First-principles data

Crystal; Space group; Case; experiment; Functional; Remark; Result
Sb2SeTe2; P-1; As(Se) (6-fold site), 1 in 6; undoped Sb2SeTe2 (alloy, R-3m): band gap = 0.38 eV (4.2 K, infrared transmission); r2SCAN+D3(BJ); -; "theoretical maximum gap around the Fermi energy 0.236 eV; theoretical energy separation between the highest filled and lowest empty states 0.000 eV"
Cs2NiCl5; I4mm; neutral V(Cs), 32-atom cell; -; WC; -; "theoretical maximum gap around the Fermi energy 0.366 eV; theoretical energy separation between the highest filled and lowest empty states 0.000 eV"
YSc2In3N6; P4/mmm; -; -; DD-PBE0; -; "theoretical maximum gap around the Fermi energy 1.112 eV; theoretical energy separation between the highest filled and lowest empty states 1.112 eV"
Ga2Se2Te; I41md; -; -; DD-r2SCANH; -; "theoretical maximum gap around the Fermi energy 3.046 eV; theoretical energy separation between the highest filled and lowest empty states 3.046 eV"
FeGa3; P42/mnm; Bi substituting for Ga (3-fold site), 1 in 24; -; HISS; -; "theoretical maximum gap around the Fermi energy 0.632 eV; theoretical energy separation between the highest filled and lowest empty states 0.632 eV"
CsRbCa2Bi2; P4mm; neutral V(Cs), 24-atom cell; -; SOGGA11-X; doubtful: the result may have an error that comes from the set-up or the analysis; theoretical maximum gap around the Fermi energy 1.326 eV
Ba3NiO4; R-3c; K substituting for Ba, 1 in 12; -; RS-DDH; doubtful; theoretical maximum gap around the Fermi energy 1.761 eV
rock-salt BaO; Fm-3m; Rb(Ba), 1 in 27; undoped BaO (Fm-3m): band gap = 3.95 eV; vdW-DF3-opt1; -; "theoretical maximum gap around the Fermi energy 2.046 eV; theoretical energy separation between the highest filled and lowest empty states 0.000 eV"
X1-La2SiO5; -; Sc(La) (8-fold site), 1 in 8; La2SiO5 (P21/c): optical gap = 4.94 eV (undoped, indirect Tauc plot, diffuse reflectance); HSE06 hybrid DFT; -; "theoretical maximum gap around the Fermi energy 5.951 eV; theoretical energy separation between the highest filled and lowest empty states 5.951 eV"
tetragonal SrTiO3; I4/mcm; Lu(Ti), 1 in 8; undoped SrTiO3 (perovskite, I4/mcm): band gap = 3.26 eV (single crystal, 3 K, optical absorption); OFR2; doubtful: the moment doesn't fit the electron count, so bands are partly filled on this k-mesh; "theoretical maximum gap around the Fermi energy 2.032 eV; theoretical energy separation between the highest filled and lowest empty states 0.000 eV"
BaGaTaO5; C2/c; F substituting for O (site 1 of 3), 1 in 20; -; HSE06 hybrid DFT; -; "theoretical maximum gap around the Fermi energy 4.965 eV; theoretical energy separation between the highest filled and lowest empty states 0.000 eV"
SrBeSbH; P3m1; -; -; optB88-vdW; -; "theoretical maximum gap around the Fermi energy 1.516 eV; theoretical energy separation between the highest filled and lowest empty states 1.516 eV"
CdCN2; R-3m; V substituting for Cd, 25% V; -; r2SCAN meta-GGA; doubtful; theoretical maximum gap around the Fermi energy 1.244 eV
Cs2TaSI5; I4mm; P substituting for S, 1 in 4; -; HSE06 hybrid DFT; -; "theoretical maximum gap around the Fermi energy 0.902 eV; total spin magnetic moment of the cell 1 Bohr magnetons; largest local magnetic moment (spin contribution) 0.259 Bohr magnetons"
MgCd5S6; P3m1; Se(S) (site 2 of 6), 1 in 18; -; GGA-PBEsol; -; "theoretical maximum gap around the Fermi energy 1.200 eV; theoretical energy separation between the highest filled and lowest empty states 1.200 eV"
BaSbAsO6; P312; neutral H(i), 27-atom cell; -; HSE06 hybrid DFT; -; "theoretical maximum gap around the Fermi energy 2.459 eV; theoretical energy separation between the highest filled and lowest empty states 1.626 eV; total spin magnetic moment of the cell 1 Bohr magnetons; largest local magnetic moment (spin contribution) 0.200 Bohr magnetons"